We ran PBEsol on Al₃InSb₄ (P4̄3m) and found that its calculated band gap is 0.8 eV.
When KNa₂Sc₃Se₆ (Cm) is calculated with HISS+SOC, the calculated band gap is 2.6 eV.
We ran HSE06 on Ga₆N₄PAs (P3m1) and found that its calculated band gap is 0.0 eV.
We ran rMGGAC on Ga4PAs2Bi (Amm2) and found that its calculated band gap is 0.4 eV.
When 2H-tungsten disulfide (+3% strain along [112̄0], no Poisson relaxation) is calculated with LC-ωPBE, the calculated band gap is 5.0 eV. Experiment gives unstrained WS2 (P63/mmc) a band gap of 1.4 eV (indirect, bulk).
When ZnPbSn₂P₃Sb (P1) ((100) in-plane biaxial strain of -0.5%) is calculated with SOGGA11-X, the calculated band gap is 1.9 eV.
When SnHfSiGeO7 (P1) (-2.4% uniaxial strain along [001]) is calculated with rev-vdW-DF2, the calculated band gap is 3.0 eV.
We ran LDA (VWN) on Zr₃TiS₈ (R3̄m) (at 8 GPa) and found that its calculated band gap is 0.0 eV.
We ran rev-vdW-DF2 on VSeTe (C2/m) and found that its calculated band gap is 0.0 eV.
We ran HSE06 on CdIn₂SiP₄ (I4̄2m) and found that its calculated band gap is 2.1 eV.
When infinite-layer SrCuO₂ (P4/mmm) is calculated with HSEsol, the calculated band gap is 0.0 eV. Experimentally, SrCuO2 (Cmcm) has a band gap of 1.42 eV (single crystal, 300 K, polarized absorption).
We ran CAM-B3LYP on K₂PtTe₂ (Immm) and found that its calculated band gap is 4.2 eV.
We ran HSE06 on VSn₂S₂Se₄ (P3m1) and found that its calculated band gap is 0.0 eV.
We ran CAM-B3LYP on MgTl₂SiSe₄ (I4̄2m) ((001) biaxial strain, ε∥ = +2%, ε⊥ = 0) and found that its calculated band gap is 3.6 eV.
When YSc6GaN8 (Cmmm) is calculated with evGW0@r2SCAN, the calculated band gap is 1.3 eV.
When Ta₂TiMoP₄ (P3m1) is calculated with LDA, the calculated band gap is 0.0 eV.